Calculated properties

At the PW91 level, beta-LiAg (space group Pm-3m) shows a cell volume per atom of 15.9 A^3/atom. Experiment gives it a volume of 15.90 Å³/atom (diffraction).